Computed values

| Compound | Space group | System | Method | Remark | Result | measured |
|---|---|---|---|---|---|---|
| tetragonal AlTe2Tl | I4/mcm | - | HSE06 | - | calculated band gap 1.01 eV | - |
| Si: silicon with 1 C and 1 Si added, in charge state +2, structure e82db6 | - | - | Our DFT code (PBEsol) | - | net change in energy since the start 0.38 eV | - |
| (1 0 0)-oriented tetragonal La2O2Sb surface | I4/mmm | - | r2SCAN+rVV10 | - | E_surf 0.89 J/m² | - |
| rhombohedral aluminum carbide | - | - | r2SCAN, with faces that a learned potential relaxed and DFT didn't | - | formation energy of a 5 nm nanoparticle from MLIP-relaxed slabs (no DFT relaxation) -0.055 eV per atom | - |
| rhombohedral BeF6Pt | R-3 | - | r2SCAN | - | r2SCAN-calculated ε_inf 3.09 | - |
| tetragonal B2CGdPt2 | I4/mmm | H_i defect | r2SCAN | - | interstitial hydrogen binding energy -1.18 eV; relaxation volume Ω_rel of an interstitial hydrogen atom 2.8 Å³; H-induced change in net cell magnetic moment (one atom added) 0.01 Bohr magnetons | - |
| Ba2In2O5 | Ima2 | - | HSE06 | - | calculated lowest direct bandgap 2.19 eV | optical gap = 2.94 eV (at an unstated temperature, by diffuse reflectance spectroscopy, on a polycrystal) |
| monoclinic lanthanum(III) tungstate | C2/c | - | r2SCAN | - | heat of formation -2.87 eV per atom | formation enthalpy = -4540 kJ/mol, or -2.768 eV/atom |
| orthorhombic tungsten sulfoselenide | Pnma | - | r2SCAN+rVV10 | - | heat of formation -0.76 eV per atom | - |
| AlOCl | Pmmn | - | r2SCAN+rVV10 | - | average volume per atom 14.7 A^3/atom | volume = 16.71 Å³/atom (diffraction) |
| tetragonal AlF6Tl | P42/m | - | HSE06 | - | calculated lowest direct bandgap 4.33 eV | - |
| orthorhombic As2PdSr2 | Immm | - | r2SCAN | - | decomposition energy ΔEd (compound minus competing phases) 50 meV per atom; electronic DOS g(EF) 0.24 per eV per atom | - |
| ErThAl4 | P6/mmm | interstitial H | r2SCAN | 4f moments left out | interstitial hydrogen binding energy 0.19 eV; relaxation volume Ω_rel of an interstitial hydrogen atom 1.1 Å³; H-induced change in net cell magnetic moment (one atom added) 0.00 Bohr magnetons | - |
| (11-20)-oriented rhombohedral INbO6 surface | R-3 | - | r2SCAN+rVV10 | - | ionisation energy I at the semilocal level 8.45 eV; semi-local DFT electron affinity (EA) 6.23 eV | - |
| ZnO, doped with 10^16.3 cm⁻³ Li, grown at 600 °C with anion share 1 | - | - | VASP (PBEsol with hybrid band edges) | - | Fermi level at 300 K 0.565 eV; acceptor ionization energy 0.400 eV; solid solubility as log10(atoms/cm³) 19.23; solute supersaturation Δμ -0.393 eV | - |
| RbY(SeO3)Cl2 | P-1 | - | r2SCAN | - | r2SCAN-calculated ε_inf 2.65 | - |
| rhombohedral GeLiRu | R-3m | - | r2SCAN | - | average volume per atom 16.7 A^3/atom | - |
| monoclinic platinum disulfide | P21/c | - | HSE06 | - | calculated band gap 2.42 eV | PtS2 (P-3m1): band gap = 0.7 eV (powder, quoted from Hulliger) |
| crystal of GaAs with zinc doping of 10^19.25 per cm³, thermally annealed at 475 °C following 875 °C growth at anion share 0.5 under hydrogen at 10^−1 bar | - | - | HSE (33% exact exchange) defect and phase energies in mass action | - | solid solubility as log10(atoms/cm³) 20.05; solute supersaturation Δμ -0.386 eV | - |
| RbLaPt4 | P-3m1 | (0001) surface | r2SCAN+rVV10 | - | E_surf 0.61 J/m² | - |
| tetragonal Fe2B | I4/mcm | - | r2SCAN | - | average volume per atom 9.2 A^3/atom | volume = 9.24 Å³/atom (diffraction) |
| (1 0 0)-oriented AuCu3-type In3Y surface | Pm-3m | - | r2SCAN+rVV10 | - | E_surf 1.03 J/m² | - |
| rock-salt SnAs | Fm-3m | (100) surface | PBE | - | vacuum work function 4.26 eV | - |
| trigonal AlInO6Te | P312 | - | r2SCAN | - | D_calc 6.10 g/cm^3; decomposition energy ΔEd (compound minus competing phases) 13 meV per atom; cohesive energy 4.78 eV per atom | - |